Calculated properties

HSE06 run on CsYCdSe3 in R3m, rhombohedral finished: calculated bandgap energy = 2.6 eV; vs experimental value: CsYCdSe3 (Cmcm): optical gap 2.54 eV (for light along the 11.1 Å axis, at an unstated temperature, by optical absorption, on a single crystal)
vdW-DF-cx run on NaCl-type SnSe finished: calculated bandgap energy = 0.0 eV; vs experimental value: SnSe (α, Pnma): band gap 0.86 eV
r2SCAN+rVV10 run on HfBeZn in P63/mmc, hexagonal finished: mean atomic volume = 15 Å^3/atom
PBE run on KB2F7 in C2, monoclinic finished: mean atomic volume = 19 Å^3/atom
r2SCAN+U run on NaTiCl5 in P1, triclinic, non-spin-polarized finished: E_f = -1.8 eV/atom
r²SCAN run on Na3LiFe4O8 in P4332, cubic finished: mean atomic volume = 10 Å^3/atom
r2SCAN+rVV10 run on YbCO in C2/m, monoclinic (remark: the magnetic order is undecided) finished: magnetization M = 0.3 μB/atom
r2SCAN+U run on CoIn2VO6 in Pc finished: E_f = -1.9 eV/atom
r²SCAN run on SrBe2As2 in P-3m1, no spin finished: shear modulus G = 49 GPa, Young's modulus E = 119 GPa
PBE run on Mg2Sb4Te5 in R-3m, rhombohedral finished: density ρ = 5.70 g/cm^3, E_hull (compound itself excluded from the hull) = 32 meV atom⁻¹, cohesive energy E_c = 2.70 eV/atom, DOS at the Fermi level = 0.042 per eV per atom
r²SCAN run on Cu2AuZn in P4/nmm, tetragonal finished: mean atomic volume = 13 Å^3/atom
r2SCAN+rVV10 run on Ca2Zn2P2Te in R3m finished: density ρ = 4.06 g/cm^3, E_hull (compound itself excluded from the hull) = 195 meV atom⁻¹, cohesive energy E_c = 3.44 eV/atom
PBE run on CaMgAu in Pnma, orthorhombic finished: density ρ = 6.02 g/cm^3, E_hull (compound itself excluded from the hull) = -78 meV atom⁻¹, cohesive energy E_c = 2.82 eV/atom, DOS at the Fermi level = 0.51 per eV per atom
r²SCAN run on Nb2OsB2 in P4/mbm, tetragonal finished: mean atomic volume = 12 Å^3/atom
HSE06 run on Ba2SrUO6 in R-3, rhombohedral finished: calculated E_g^dir = 4.21 eV
r2SCAN+U run on Li3Cr2O5 in P1, triclinic finished: density ρ = 4.05 g/cm^3, E_hull (compound itself excluded from the hull) = 28 meV atom⁻¹